Simulation summary

Compound; Symmetry; System; Theory; Result; measured
TlY2Te; Cmcm; -; r²SCAN+rVV10; minimum site-exchange energy of two unlike atoms 0.67 eV; -
MgO; Fm-3m; ion: Li, by: interstitial, directions: 1; a search for hops corrected in HSE06 (with a learned potential, which alone relaxed some or all structures); HSE06 diffusion barrier for interstitial lithium along the most favourable path 1.48 eV; -
BaLaCuO2(BO3); P4bm; -; r2SCAN meta-GGA; incompressibility 117 GPa; -
NaTiO4B; Pnma; -; r2SCAN meta-GGA; ΔHf -2.77 eV per atom; -
Fe15Ti16Zr; Fm-3m; -; r2SCAN meta-GGA; total magnetic moment per atom 0.16 μB per atom; -
GaY6Te3Se2; C2/m; neutral Ga-site vacancy, Ga-rich; r²SCAN+rVV10; ΔEf 2.92 eV; -
CsCl-type FeV; -; (210)-oriented surface; r2SCAN meta-GGA; E_vac − EF 4.08 eV; -
AlRe2; I4/mmm; -; DFT (PBEsol); incompressibility 273 GPa; -
TaOI2; C2/m; -; optB86b-vdW; atomic volume 26.9 Å3/atom; volume 26.61 Å³/atom (293 K, diffraction)
Mg4TeSe2S; Pmn2_1; -; r2SCAN meta-GGA; total magnetic moment per atom 0.00 μB per atom; -
alpha-Mg2GeO4; -; (100)-oriented surface; r2SCAN meta-GGA; ionization potential 5.93 eV; -
GaAc5Te4; I4/m; -; r2SCAN meta-GGA; "crystallographic density Dx 7.54 g/cm³; energy relative to the most stable decomposition products 4 meV per atom; cohesive energy of the solid 4.54 eV per atom; electronic DOS g(EF) 0.40 per eV per atom"; -
BaGe4O9; P321; -; r2SCAN meta-GGA; "G 49 GPa; elastic modulus 126 GPa"; -
Cu4Rh3SbS8O32; C2/m; -; HSE06 hybrid DFT; total magnetic moment per atom 0.00 μB per atom; -
InSc2Se; P6_3/mmc; neutral Se-site vacancy, Se-rich; r2SCAN meta-GGA; ΔEf 4.68 eV; -
Ru7Th4Sb6; Im-3m; -; r²SCAN+rVV10; incompressibility 157 GPa; -
Ni7Gd3B2; P6_3/mmc; (10-12)-oriented surface; r2SCAN meta-GGA; E_vac − EF 3.49 eV; -
Zr5As2Te4; R-3m; -; r2SCAN meta-GGA; work function ϕ of the energetically favoured termination of the easiest-to-form crystal face 5.00 eV; -
NiNbSi; Pnma; -; r²SCAN+rVV10; ΔHf -0.77 eV per atom; -
Ta2Nb3O12; Pbcn; -; r2SCAN meta-GGA; "crystallographic density Dx 4.46 g/cm³; energy relative to the most stable decomposition products 98 meV per atom; cohesive energy of the solid 6.94 eV per atom; electronic DOS g(EF) 0.32 per eV per atom"; -
WBa3N4; Pbca; (100)-oriented surface; r2SCAN meta-GGA; surface formation energy 0.59 J/m2; -
Rh3Ni2La; P6/mmm; -; r2SCAN meta-GGA; "crystallographic density Dx 9.75 g/cm³; energy relative to the most stable decomposition products 4 meV per atom; electronic DOS g(EF) 0.94 per eV per atom"; -
YLiSiO4; P2_1/c; -; r²SCAN+U, at the excited state's structure; depth of the Ce³⁺ 5d level below the conduction band minimum 0.95 eV; -
Zr3GeO8; I-42m; -; r²SCAN, for its lowest face; E_surf 1.34 J/m2; -
Al15Sn8MoO32; P1; -; r2SCAN meta-GGA; ΔHf -2.57 eV per atom; -
Ni3W2Si; P6_3/mmc; -; r2SCAN meta-GGA; incompressibility 288 GPa; -
Hf2MgN3; Pnma; -; r²SCAN+rVV10; "elongation of the equilibrium crystal shape 1.01; flatness of the Wulff polyhedron 1.011; dominant facet family's share of the equilibrium crystal shape (ECS) area 49 %; Wulff-shape surface energy Σγ_hkl A_hkl/ΣA_hkl 1.82 J/m2; E_form (5 nm NP) -1.662 eV per atom; degree of sphericity of the equilibrium crystal habit 0.82"; -
TaInSe2; P-6m2; -; r²SCAN+rVV10; "crystallographic density Dx 8.49 g/cm³; energy relative to the most stable decomposition products 16 meV per atom; cohesive energy of the solid 4.83 eV per atom; electronic DOS g(EF) 0.35 per eV per atom"; -
ReTe8Se7O32; P1; -; r2SCAN meta-GGA; ΔHf -0.91 eV per atom; -
CuLa2S4; P2_1/c; (11-2)-oriented surface; r2SCAN meta-GGA; surface formation energy 0.66 J/m2; -
Al2NbTi3; P-3m1; (11-20)-oriented surface; r2SCAN meta-GGA; E_vac − EF 4.38 eV; -
ZnZr2N; Cmcm; -; DFT (PBEsol); incompressibility 153 GPa; -